First-principles data

HISS predicts that C<sub>4</sub>H<sub>6</sub> in No. 12 (-2.25% biaxial strain in the (001) plane) (remark: doubtful) has a hole effective mass m<sub>h</sub>* harmonically averaged over directions of 1.155 m0.
Experiment gives unstrained W (Pm-3n) a volume of 16.42 Å³/atom (diffraction). r2SCAN meta-GGA gives beta-tungsten (-1% uniaxial strain along [110]) a mean atomic volume of 16.1 Å³/atom.
HSE06 hybrid DFT gives PdPbF<sub>6</sub> (palladium lead fluoride) in No. 166 a mean atomic volume of 13.7 Å³/atom.
DFT-LDA gives PtZrSe<sub>3</sub>Te in No. 6 (remark: doubtful: it includes the strain energy of another functional's geometry) a ΔH<sub>f</sub> of -0.75 eV/atom.
Measurements on BaSnO3 (Pm-3m) at ambient pressure find a volume of 13.87 Å³/atom (diffraction). mBEEF gives barium stannate in No. 148 (at 15 GPa) a mean atomic volume of 14.4 Å³/atom.
LAK gives Mg<sub>4</sub>NiSTe<sub>4</sub> in No. 82 a magnetic moment per atom of 0.20 μ_B/atom.
r2SCAN meta-GGA predicts that ordered SrMgSn<sub>0.25</sub>Ge<sub>0.75</sub> in No. 6 (remark: doubtful: the gap is so narrow that the bands may be inverted) has a hole effective mass m<sub>h</sub>* harmonically averaged over directions of 0.202 m0.
HSE06 hybrid DFT predicts that intermetallic Hf<sub>2</sub>Ti<sub>2</sub>MoIr<sub>3</sub> in No. 119 has a calculated bandgap of 0.00 eV.
In the lab, unstrained Fe2B (tetragonal CuAl2-type, I4/mcm) shows an ordered moment of 1.9 μB (for Fe). WC predicts that Fe2B in I4/mcm (+2.4% biaxial strain in the (001) plane) has an average DOS within approximately ±0.2 eV of the Fermi level of 0.857 states/eV per atom, a DOS spin polarization near E<sub>F</sub> of -7.20 % and a largest local magnetic moment (spin contribution) of 1.780 μ_B.
r2SCAN meta-GGA gives intermetallic Mg<sub>3</sub>Lu<sub>4</sub>Al in No. 123 an a-axis lattice constant of 3.647 angstrom, a unit-cell edge length c of 14.73 angstrom, a crystal density of 6.781 g/cc, a ⟨d<sub>NN</sub>⟩ of 3.153 angstrom, a minimum distance from Mg to its nearest neighbors of 3.193 angstrom and a longest Mg bond length in the first coordination shell of 3.786 angstrom.
HSE06+D3 gives C4H5Cl3O3 in P-1 (at 6 GPa) a crystal density of 2.317 g/cc, a ⟨d<sub>NN</sub>⟩ of 1.265 angstrom and a Cl-site bond distance averaged over the first neighbor shell of 1.743 angstrom.
TPSSh predicts that Tl2MnSnTe4 in I-42m has a magnetic moment per atom of 0.00 μ_B/atom.
SCAN gives ordered Mg<sub>0.2</sub>Cd<sub>0.4</sub>Hg<sub>0.4</sub>Se in No. 119 (remark: doubtful: it includes the strain energy of another functional's geometry) a ΔH<sub>f</sub> of -0.64 eV/atom.
DFT-LDA predicts that In3Al2N4Sb in R3m has a mean atomic volume of 16.2 Å³/atom.
HSE06 hybrid DFT predicts that MgBeZn<sub>3</sub>Se<sub>5</sub> (magnesium beryllium zinc selenide) in No. 44 has a crystal density of 4.628 g/cc, a ⟨d<sub>NN</sub>⟩ of 2.419 angstrom, an a-axis lattice constant of 3.962 angstrom, a b-axis length of 3.962 angstrom, a unit-cell edge length c of 28.54 angstrom and a mean distance d<sub>avg</sub> of the 4 nearest atoms from the Be site of 2.304 angstrom.
HSE06 hybrid DFT predicts that Zn3Hg3Se5Te in C2/m has a calculated bandgap of 0.00 eV.